r²SCAN gives hexagonal Ba2NiIrO6 (P6_3mc) a largest atom-resolved magnetic moment of 1.62 Bohr magnetons, a magnetisation μ0M of 0.00 T and a magnetic energy difference ΔE = E_other − EFM (lowest-energy other order) of -21 meV per magnetic atom. r2SCAN+rVV10 gives monoclinic Ag3CuF6 (P2_1/c) a largest atom-resolved magnetic moment of 1.06 Bohr magnetons, a magnetisation μ0M of 0.00 T and a magnetic energy difference ΔE = E_other − EFM (lowest-energy other order) of -10 meV per magnetic atom. r²SCAN gives orthorhombic Ti5GeAs2 (Cmcm) (remark: the magnetic order is undecided) a largest atom-resolved magnetic moment of 0.22 Bohr magnetons, a magnetisation μ0M of 0.06 T, an absolute DOS spin polarization at EF of 11 % and a magnetic energy difference ΔE = E_other − EFM (lowest-energy other order) of 2.9 meV per magnetic atom. r2SCAN+U gives monoclinic Ag3CoF6 (C2/m) a largest atom-resolved magnetic moment of 3.11 Bohr magnetons. r2SCAN+U predicts that monoclinic Li4AgFeCl8 (C2/m) has a largest atom-resolved magnetic moment of 4.01 Bohr magnetons, a magnetisation μ0M of 0.00 T and a magnetic energy difference ΔE = E_other − EFM (lowest-energy other order) of -49 meV per magnetic atom. r²SCAN predicts that orthorhombic TaV2AsO8 (Imm2) has a largest atom-resolved magnetic moment of 1.44 Bohr magnetons, a magnetisation μ0M of 0.00 T and a magnetic energy difference ΔE = E_other − EFM (lowest-energy other order) of -4 meV per magnetic atom. r²SCAN gives orthorhombic Gd2Au3Bi3 (Imm2) a largest atom-resolved magnetic moment of 7.06 Bohr magnetons, a magnetisation μ0M of 0.00 T, an absolute DOS spin polarization at EF of 0.0 % and a magnetic energy difference ΔE = E_other − EFM (lowest-energy other order) of -7 meV per magnetic atom. r2SCAN+U gives orthorhombic Ti6O11 (Amm2) a largest atom-resolved magnetic moment of 0.43 Bohr magnetons, a magnetisation μ0M of 0.06 T, an absolute DOS spin polarization at EF of 56 % and a magnetic energy difference ΔE = E_other − EFM (lowest-energy other order) of -6 meV per magnetic atom. r²SCAN predicts that Na2Ni2O4I (P-1) (remark: the magnetic order is undecided) has a largest atom-resolved magnetic moment of 0.81 Bohr magnetons, a magnetisation μ0M of 0.00 T, an absolute DOS spin polarization at EF of 0.0 % and a magnetic energy difference ΔE = E_other − EFM (lowest-energy other order) of -1 meV per magnetic atom. r²SCAN predicts that cubic Ti2MoIn (F-43m) has a largest atom-resolved magnetic moment of 1.41 Bohr magnetons, a magnetisation μ0M of 0.07 T, an absolute DOS spin polarization at EF of 8 % and a magnetic energy difference ΔE = E_other − EFM (lowest-energy other order) of -40 meV per magnetic atom. GGA-PBE gives cubic Co2MnSi (Pm-3m) a largest atom-resolved magnetic moment of 3.30 Bohr magnetons, a magnetisation μ0M of 1.30 T, an absolute DOS spin polarization at EF of 100 % and a magnetic energy difference ΔE = E_other − EFM (lowest-energy other order) of 16 meV per magnetic atom. As measured, Co2MnSi (Heusler, Fm-3m) has an ordered moment of 3.57 μB (for Mn). As measured, Co2MnSi (full Heusler, Fm-3m) has a saturation magnetisation of 1.27 T. r²SCAN gives PbVWO6 (P4mm) a largest atom-resolved magnetic moment of 0.59 Bohr magnetons, a magnetisation μ0M of 0.00 T, an absolute DOS spin polarization at EF of 0.0 % and a magnetic energy difference ΔE = E_other − EFM (lowest-energy other order) of -6 meV per magnetic atom. GGA-PBE gives tetragonal EuGa4 (I4/mmm) a largest atom-resolved magnetic moment of 6.81 Bohr magnetons, a magnetisation μ0M of 0.77 T, an absolute DOS spin polarization at EF of 36 % and a magnetic energy difference ΔE = E_other − EFM (lowest-energy other order) of 1 meV per magnetic atom. In experiments on it, the saturation moment per atom is 1.38 μB (single crystal, in a saturating field, saturation magnetization). r2SCAN+rVV10 gives triclinic Cs4Fe2S5 (P-1) a largest atom-resolved magnetic moment of 3.38 Bohr magnetons, a magnetisation μ0M of 0.00 T and a magnetic energy difference ΔE = E_other − EFM (lowest-energy other order) of -359 meV per magnetic atom. r2SCAN+U+rVV10 predicts that hexagonal InVCl3 (P6_3/mmc) has a largest atom-resolved magnetic moment of 2.42 Bohr magnetons, a magnetisation μ0M of 0.00 T and a magnetic energy difference ΔE = E_other − EFM (lowest-energy other order) of -124 meV per magnetic atom. GGA-PBE predicts that MnCoP (Pnma) has a largest atom-resolved magnetic moment of 2.64 Bohr magnetons, a magnetisation μ0M of 1.03 T, an absolute DOS spin polarization at EF of 11 % and a magnetic energy difference ΔE = E_other − EFM (lowest-energy other order) of 123 meV per magnetic atom. Experiment gives it a net moment of 1.01 μB/atom (from the magnetisation). r²SCAN predicts that LiMnF4 (P21/c) has a largest atom-resolved magnetic moment of 3.20 Bohr magnetons, a magnetisation μ0M of 0.00 T and a magnetic energy difference ΔE = E_other − EFM (lowest-energy other order) of -1 meV per magnetic atom. r2SCAN+U predicts that rhombohedral MnScAlO4 (R3m) has a largest atom-resolved magnetic moment of 3.98 Bohr magnetons, a magnetisation μ0M of 0.00 T and a magnetic energy difference ΔE = E_other − EFM (lowest-energy other order) of -112 meV per magnetic atom. r²SCAN gives PrGa (Cmcm) (remark: 4f moments left out; the magnetic order is undecided) a largest atom-resolved magnetic moment of 0.08 Bohr magnetons, a magnetisation μ0M of 0.05 T, an absolute DOS spin polarization at EF of 45 % and a magnetic energy difference ΔE = E_other − EFM (lowest-energy other order) of 4 meV per magnetic atom. r²SCAN predicts that tetragonal Ba2FeSnO6 (I4mm) has a largest atom-resolved magnetic moment of 3.12 Bohr magnetons, a magnetisation μ0M of 0.35 T and a magnetic energy difference ΔE = E_other − EFM (lowest-energy other order) of 7.3 meV per magnetic atom. r²SCAN predicts that NaCoP (P4/nmm) has a largest atom-resolved magnetic moment of 0.58 Bohr magnetons, a magnetisation μ0M of 0.14 T, an absolute DOS spin polarization at EF of 50 % and a magnetic energy difference ΔE = E_other − EFM (lowest-energy other order) of 1 meV per magnetic atom. r²SCAN predicts that Na3OsO6 (P21) (remark: the magnetic order is undecided) has a largest atom-resolved magnetic moment of 0.77 Bohr magnetons, a magnetisation μ0M of 0.09 T and a magnetic energy difference ΔE = E_other − EFM (lowest-energy other order) of 0.0 meV per magnetic atom. r²SCAN predicts that rhombohedral Cs2Fe2O3Se (R-3c) has a largest atom-resolved magnetic moment of 3.38 Bohr magnetons, a magnetisation μ0M of 0.00 T and a magnetic energy difference ΔE = E_other − EFM (lowest-energy other order) of -521 meV per magnetic atom. r²SCAN predicts that cubic Fe2TiAl (Fm-3m) has a largest atom-resolved magnetic moment of 1.88 Bohr magnetons, a magnetisation μ0M of 0.27 T, an absolute DOS spin polarization at EF of 67 % and a magnetic energy difference ΔE = E_other − EFM (lowest-energy other order) of 43 meV per magnetic atom. In experiments on Fe2TiAl (phase not stated), the saturation moment per atom is 0.0275 μB (4.2 K). r²SCAN gives hexagonal GdZrTaB6 (P6_3/mmc) a largest atom-resolved magnetic moment of 6.93 Bohr magnetons, a magnetisation μ0M of 0.87 T, an absolute DOS spin polarization at EF of 14 % and a magnetic energy difference ΔE = E_other − EFM (lowest-energy other order) of 3 meV per magnetic atom. r²SCAN predicts that ScV2H7 (Cmcm) has a largest atom-resolved magnetic moment of 1.24 Bohr magnetons, a magnetisation μ0M of 0.00 T and an absolute DOS spin polarization at EF of 0.0 %. GGA-PBE predicts that hexagonal MnPdGe (P-62m) has a largest atom-resolved magnetic moment of 3.43 Bohr magnetons, a magnetisation μ0M of 0.84 T, an absolute DOS spin polarization at EF of 49 % and a magnetic energy difference ΔE = E_other − EFM (lowest-energy other order) of 87 meV per magnetic atom. In the lab, MnPdGe (P-62m) shows a net moment of 1.17 μB/atom (at 6 K). r²SCAN gives tetragonal Gd2MgPd2 (P4/mbm) (remark: the magnetic order is undecided) a largest atom-resolved magnetic moment of 7.11 Bohr magnetons, a magnetisation μ0M of 1.53 T, an absolute DOS spin polarization at EF of 28 % and a magnetic energy difference ΔE = E_other − EFM (lowest-energy other order) of 0.0 meV per magnetic atom. r²SCAN gives monoclinic CrNi3B4 (Pm) a largest atom-resolved magnetic moment of 0.51 Bohr magnetons, a magnetisation μ0M of 0.09 T, an absolute DOS spin polarization at EF of 21 % and a magnetic energy difference ΔE = E_other − EFM (lowest-energy other order) of 1 meV per magnetic atom. r2SCAN+U predicts that CrZrF6 (I4/mmm) has a largest atom-resolved magnetic moment of 3.16 Bohr magnetons, a magnetisation μ0M of 0.00 T and a magnetic energy difference ΔE = E_other − EFM (lowest-energy other order) of -1 meV per magnetic atom. r2SCAN+rVV10 gives monoclinic NaCrBr3 (C2/c) a largest atom-resolved magnetic moment of 3.55 Bohr magnetons, a magnetisation μ0M of 0.00 T and a magnetic energy difference ΔE = E_other − EFM (lowest-energy other order) of -7 meV per magnetic atom. r²SCAN predicts that cubic NbCo2Zn (Fm-3m) has a largest atom-resolved magnetic moment of 1.37 Bohr magnetons, a magnetisation μ0M of 0.00 T, an absolute DOS spin polarization at EF of 0.0 % and a magnetic energy difference ΔE = E_other − EFM (lowest-energy other order) of -95 meV per magnetic atom.